* zirconium nitride bromide (ZrNBr) (space group P4/mmm, no. 123): r2SCAN+rVV10 atomic volume 21 Å³/atom; vs measured: ZrNBr (Pmmn): volume 21.37 Å³/atom (diffraction)